{"formula": "InAlPAs", "sg": "P3m1", "xc": "PET-MAD-S 1.6 (machine-learned potential)", "cell volume per atom [Å^3/atom]": 24.3}
{"formula": "ordered Al0.25Ga0.75P", "sg": "P-43m", "xc": "rSCAN", "cell volume per atom [Å^3/atom]": 20.5}
{"formula": "YScAl2O6", "sg": "R32", "xc": "AM05", "cell volume per atom [Å^3/atom]": 9.8}
{"formula": "ilmenite-type KSbO3", "xc": "PET-MAD-S 1.6 (machine-learned potential)", "cell volume per atom [Å^3/atom]": 15.5, "experiment": "volume 15.11 Å³/atom (diffraction)"}
{"formula": "antifluorite Li2Se", "sg": "Fm-3m", "xc": "r2SCAN+SOC", "cell volume per atom [Å^3/atom]": 17.9, "experiment": "volume 18.05 Å³/atom (diffraction)"}
{"formula": "CrTaC2", "sg": "R-3m", "xc": "DFT (PBEsol)", "cell volume per atom [Å^3/atom]": 9.8}
{"formula": "In3As2Sb", "sg": "P3m1", "xc": "DFT (PBEsol)", "cell volume per atom [Å^3/atom]": 30.3}
{"formula": "GeSe2", "sg": "I-42d", "xc": "DFT (PBE)", "cell volume per atom [Å^3/atom]": 29.4}
{"formula": "PbSiAsSb", "sg": "R3m", "xc": "rev-vdW-DF2", "cell volume per atom [Å^3/atom]": 33.6}
{"formula": "GaAl2As3", "sg": "I-4m2", "xc": "rev-vdW-DF2", "cell volume per atom [Å^3/atom]": 23.6}
{"formula": "BaCaSr2Zr4O12", "sg": "Imm2", "xc": "MACE-MPA-0 (machine-learned potential)", "cell volume per atom [Å^3/atom]": 15.0}
{"formula": "TiW2CN2", "sg": "P-6m2", "xc": "r2SCAN meta-GGA", "cell volume per atom [Å^3/atom]": 10.1}
{"formula": "ZrSSe", "sg": "C2/m", "xc": "PET-MAD-S 1.6+D3(BJ) (machine-learned potential)", "cell volume per atom [Å^3/atom]": 24.3}
{"formula": "B3 AlP", "xc": "vdW-DF-C09", "cell volume per atom [Å^3/atom]": 20.9}
{"formula": "Nb6BiSb", "sg": "Pm-3", "xc": "rSCAN", "cell volume per atom [Å^3/atom]": 19.0}
{"formula": "ZrP2", "sg": "Pnma", "xc": "DFT (PBEsol)", "cell volume per atom [Å^3/atom]": 16.2, "experiment": "volume 16.69 Å³/atom (diffraction)"}
{"formula": "TaAs", "sg": "P6_3/mmc", "xc": "PET-OMAD-S (machine-learned potential)", "cell volume per atom [Å^3/atom]": 17.1}
{"formula": "ZnSe", "xc": "DFT-LDA", "cell volume per atom [Å^3/atom]": 21.7, "experiment": "volume 22.55 Å³/atom (diffraction)"}
{"formula": "In3PAsSb", "sg": "Imm2", "xc": "DFT (PBEsol)", "cell volume per atom [Å^3/atom]": 29.3}
{"formula": "ordered In0.5Ga0.5Sb", "sg": "Pmn2_1", "xc": "PET-OMat-S (machine-learned potential)", "cell volume per atom [Å^3/atom]": 33.2}
{"formula": "AlGaP2", "sg": "Cm", "xc": "GFN1-xTB (tight binding)", "cell volume per atom [Å^3/atom]": 23.1}
{"formula": "AlN", "xc": "AM05", "cell volume per atom [Å^3/atom]": 10.5, "experiment": "volume 10.43 Å³/atom (diffraction)"}
{"formula": "cubic BaSnO3", "xc": "RPBE+D3", "cell volume per atom [Å^3/atom]": 14.8, "experiment": "volume 13.87 Å³/atom (diffraction)"}
{"formula": "SnSiO4", "sg": "Fmmm", "xc": "SevenNet-0 (machine-learned potential)", "cell volume per atom [Å^3/atom]": 23.3}
{"formula": "Cd2NF", "sg": "R-3m", "xc": "PET-MAD-S 1.6 (machine-learned potential)", "cell volume per atom [Å^3/atom]": 14.4}
{"formula": "Y2AsPO8", "sg": "I-4m2", "xc": "MACE-MPA-0+D3(BJ) (machine-learned potential)", "cell volume per atom [Å^3/atom]": 12.8}
{"formula": "ordered GaSb0.25As0.75", "sg": "P-43m", "xc": "GFN1-xTB (tight binding)", "cell volume per atom [Å^3/atom]": 25.3}
{"formula": "Zr2TiN3", "sg": "Immm", "xc": "PET-OMAD-S (machine-learned potential)", "cell volume per atom [Å^3/atom]": 11.0}
{"formula": "Si2GeO6", "sg": "C222", "xc": "PBE+D3(BJ)", "cell volume per atom [Å^3/atom]": 14.7}
{"formula": "Na2In3Sn2Pb", "sg": "Pmmm", "xc": "DFT (PBE)", "cell volume per atom [Å^3/atom]": 27.2}
{"formula": "Cu3Al", "sg": "Pmmn", "xc": "PET-OMat-S (machine-learned potential)", "cell volume per atom [Å^3/atom]": 12.4}
{"formula": "InAlGa2As3Sb", "sg": "Cm", "xc": "r2SCAN meta-GGA", "cell volume per atom [Å^3/atom]": 25.6}